monoclinic GeCl2 (C2/c); r2SCAN meta-GGA; average electron effective mass 0.61 m0
hexagonal KSnSb (P63mc); r2SCAN meta-GGA; average electron effective mass 0.18 m0
rhombohedral BiInO3 (R3c); r2SCAN meta-GGA; average electron effective mass 1.13 m0
tetragonal CsCd4As2I3 (P-4m2); r²SCAN+rVV10; average electron effective mass 0.16 m0
TlSe-type TlInS2; r²SCAN+rVV10; average electron effective mass 0.41 m0
tetragonal BeGa2Se4 (I-42m); r2SCAN meta-GGA; average electron effective mass 0.20 m0
monoclinic Ca2FeN2 (C2/m); r2SCAN meta-GGA; average electron effective mass 1.13 m0
tetragonal YAgSe2 (P-421m); r2SCAN meta-GGA; average electron effective mass 0.43 m0
Se2S (C2); r2SCAN meta-GGA; average electron effective mass 0.26 m0
orthorhombic BeSiN2 (Pmc21); r2SCAN meta-GGA; average electron effective mass 0.48 m0
orthorhombic RbNaP3 (Fmmm); r2SCAN meta-GGA; average electron effective mass 0.50 m0
β-SnS (Cmcm); r2SCAN meta-GGA; average electron effective mass 0.25 m0; vs measured: SnS (Pnma): electron mass = 0.45 m_e (density-of-states, approximate)
monoclinic Li5Cd2O4 (P2/c); r2SCAN meta-GGA; average electron effective mass 0.59 m0
defect chalcopyrite CdGa2Se4; r²SCAN+D4; average electron effective mass 0.18 m0; vs measured: electron mass = 0.14 m_e (single crystal, 13 K, analysis of measured exciton spectra)
tetragonal BaAl2Te4 (P4/nbm); r²SCAN+rVV10; average electron effective mass 0.33 m0
orthorhombic HgIBr (Pmmn); r²SCAN+rVV10; average electron effective mass 0.24 m0